compound; space group; system; method; remark; result; experimental value
La2FeAlO6; R-3; -3% uniaxial strain along [0001]; PBEsol; -; "near-Fermi-level density of states (DOS, window half-width ≈ 0.2 eV) 0.499 states/eV per atom; near-EF spin polarization -100 %; maximum local spin moment 0.878 μB; energy relative to the unstrained structure 9.168 meV per atom; uniaxial stress (tension positive) -8.906 GPa"; -
orthorhombic Nb₂AsP; Imm2, no. 44; (001)-plane biaxial strain: -0.8%; vdW-DF-C09; -; "near-Fermi-level density of states (DOS, window half-width ≈ 0.2 eV) 0.189 states/eV per atom; energy relative to the unstrained structure 2.244 meV per atom; direction-averaged in-plane stress σip (positive for tension) -2.717 GPa"; -
NbTaSeTe3; P3m1; -; PBEsol; -; calculated Eg 0.00 eV; -
tetragonal Hf₂Ti₂VN₅; I4/mmm, no. 139; at 4 gigapascals; PW91; -; calculated Eg 0.00 eV; -
hexagonal W₃MoTe₈; P6̄m2, no. 187; uniaxial [112̄0] strain of +1.2%; rev-vdW-DF2; -; calculated minimum vertical band gap 0.849 eV; -
orthorhombic Al₄AsSb₃; Cmmm, no. 65; at 6 gigapascals; PBE; -; near-Fermi-level density of states (DOS, window half-width ≈ 0.2 eV) 0.435 states/eV per atom; -
cubic perovskite CsCaF₃; Pm3̄m, no. 221; -; GW (G₀W₀@PBE); -; calculated minimum vertical band gap 10.40 eV; -
orthorhombic BaMnSe₂O₇; Ama2, no. 40; -; PBE+U; -; atomic volume 14.4 A^3/atom; -
rhombohedral In₆WO₁₂; R3̄, no. 148; uniaxial [11̄00] strain of -0.5%; HSE06@PBE; -; calculated minimum vertical band gap 3.658 eV; -
ZrTiGeSi3; C2; -3% biaxial strain in the (001) plane, other dimensions held; PBE; -; "mean NN distance 2.606 Å; minimum distance from Ti to its nearest neighbors 2.631 Å; first-shell Ti bond distance (max.) 3.284 Å"; -
AgNiSn2; P-3m1; -; PET-OMat-S (machine-learned potential); -; "Hill-averaged shear modulus GH 27.13 GPa; Young's modulus (Voigt–Reuss–Hill average) 72.23 GPa; c11 102.8 GPa; c12 51.14 GPa; c13 55.92 GPa; c33 111.6 GPa"; -
tetragonal PbBr₂; P4₂/mnm, no. 136; (001)-plane biaxial strain: -1%; PBEsol; -; "relative permittivity εr (electronic contribution, averaged over directions) 5.212; n∞ (orientational average) 2.283"; unstrained PbBr2 (Pnma): refractive index 2.53 (white light)
Y2Ni3Ge4; Cmce; -; PBE; -; maximum local spin moment 0.000 μB; -
orthorhombic Ti₃Ru₂Al₃; Pmm2, no. 25; uniaxial [100] strain of -0.8%; PBE; -; "near-Fermi-level density of states (DOS, window half-width ≈ 0.2 eV) 0.802 states/eV per atom; near-EF spin polarization -1.75 %; maximum local spin moment 0.200 μB; energy relative to the unstrained structure 0.381 meV per atom; uniaxial stress (tension positive) -0.888 GPa"; -
orthorhombic ZrRuCo₅Ge₆; Cmm2, no. 35; (010)-plane biaxial strain: -3%; MACE-MPA-0 (machine-learned potential); -; atomic volume 13.2 A^3/atom; -
trigonal Ti₂NbN₃; P3̄m1, no. 164; (0001)-plane biaxial strain: +1.2%; SevenNet-0 (machine-learned potential); -; "energy relative to the unstrained structure 2.654 meV per atom; direction-averaged in-plane stress σip (positive for tension) 3.391 GPa"; -
orthorhombic SnGe₃SSe₃; Pmm2, no. 25; -; PBEsol; -; formation enthalpy -0.29 eV per atom; -
orthorhombic PTaF₈; Cmmm, no. 65; at 1.5 gigapascals; SevenNet-0+D3(BJ) (machine-learned potential); -; atomic volume 13.1 A^3/atom; -
low-cristobalite AlPO₄; -; -; SevenNet-l3i5 (machine-learned potential); -; atomic volume 16.0 A^3/atom; AlPO4 (P3121): volume 12.89 Å³/atom (diffraction)
monoclinic Hf₂Ti₃NbN₆; C2/m, no. 12; (001)-plane biaxial strain: +1%; r²SCAN; -; atomic volume 10.6 A^3/atom; -
monoclinic W₂MoSi₄Ge₂; C2, no. 5; (001)-plane biaxial strain: -1.2%; PBE; -; atomic volume 14.0 A^3/atom; -
trigonal Sc₂InN₃; P3̄m1, no. 164; -; PBEsol; -; conduction-band effective mass 0.49 m_e; -
trigonal MgSn₂O₃; P3m1, no. 156; -; PBEsol; -; atomic volume 15.6 A^3/atom; -
ZnSnN2; F-43m; -; PET-OMAD-S (machine-learned potential); -; formation enthalpy 0.03 eV per atom; -
cubic MgAg₂; Fd3̄m, no. 227; -; PBE+D3(BJ); doubtful: the k-mesh, or the interpolation on it, may be too coarse; near-Fermi-level density of states (DOS, window half-width ≈ 0.4 eV) 0.407 states/eV per atom; -
tetragonal LiAu₂N; P4/mmm, no. 123; -; MACE-MPA-0 (machine-learned potential); -; bulk modulus B0 63 GPa; -
orthorhombic In₂Ga₂SeTe₃; Fmm2, no. 42; -; r²SCAN; -; directionally averaged hole effective mass (harmonic mean) 0.340 m_e; -
tetragonal TiTaCo₆; P4/mmm, no. 123; -; SCAN; -; formation enthalpy -0.14 eV per atom; -
cubic WO₃; Pm3̄m, no. 221; (110)-plane biaxial strain: -0.8%; WC; -; atomic volume 13.7 A^3/atom; unstrained WO3 (P21/c): volume 13.24 Å³/atom (diffraction)
triclinic Na₂Li₃Fe₅O₁₀; P1̄, no. 2; -; PBE+U; -; formation enthalpy -1.88 eV per atom; -
tetragonal NbFeCo₃Cu₃; P4̄m2, no. 115; -; BLYP; -; magnetic moment per atom 0.56 μB/atom; -
trigonal RhCo₂Ag; P3m1, no. 156; -; LDA; -; magnetic moment per atom 0.95 μB/atom; -